First-principles data

Zr2Ga (101) (I4/mcm, #140), 10.5 Å film by GGA-PBEsol => average nearest-neighbor distance 2.769 Å, slab thickness between the outermost nuclei 8.773 Å, minimum atomic pair distance r_min 2.667 Å
HfZrTiN3 (P3m1, #156), neutral hafnium-site vacancy, 24-atom cell by optB88-vdW => mean density of states in a window of roughly ±0.4 eV centred on E_F 0.321 states/eV per atom
barium hexafluorogermanate (BaGeF6) (R-3m, #166), (11-20) surface, 11.2 Å film by PBE+D3 => electron affinity (EA) 3.58 eV
A15 trivanadium silicide, neutral silicon-on-vanadium antisite, 32-atom cell by r²SCAN (remark: doubtful: the average over energy may be far from the value at the Fermi level itself, and can even change the other way) => mean density of states in a window of roughly ±0.4 eV centred on E_F 0.916 states/eV per atom
WO3 (P4/nmm), neutral Cu interstitial, 32-atom cell by GGA-PBEsol => max. displacement of host atoms 0.060 Å
CrTiHfN3 (I4mm), (110) surface, 4.3 Å film by GGA-PBEsol => mean density of states in a window of roughly ±0.2 eV centred on E_F 0.391 states/eV per atom, degree of spin polarisation around E_F -12.85 %, maximum site-projected spin moment 1.448 Bohr magnetons
FeNi3ZnAl3 (P4mm, #99) by GGA-PBE => bulk elastic modulus 161 GPa
CoNiAlIn (I4/mmm, #139) by GGA-PBEsol => ρ_calc 8.128 g/cm3, average nearest-neighbor distance 2.574 Å, unit-cell edge length a 4.239 Å, unit-cell parameter c 11.80 Å, average distance d_avg from In to the 8 nearest atoms 2.582 Å, average distance d_avg from Al to the 8 nearest atoms 2.582 Å
selenium (Se) (P3_121, #152) by LDA => calculated largest energy gap near the Fermi level 0.285 eV, calculated HOMO-LUMO gap 0.285 eV; vs observed: band gap 1.8 eV (hexagonal selenium, quoted experimental value)
Fe2CoNi2 (I4/mmm, #139), aluminum replacing nickel, 1 in 10 by r²SCAN (remark: doubtful: it includes the strain energy of another functional's geometry) => energy of substitution -0.99 eV
AgCu5Sn2 (Amm2, #38) by GGA-PBE => mean density of states in a window of roughly ±0.4 eV centred on E_F 0.259 states/eV per atom
SnGe3S7Se (P3m1, #156) by PET-OMAD-S+D3(BJ) (machine-learned potential) => E_f -0.43 eV per atom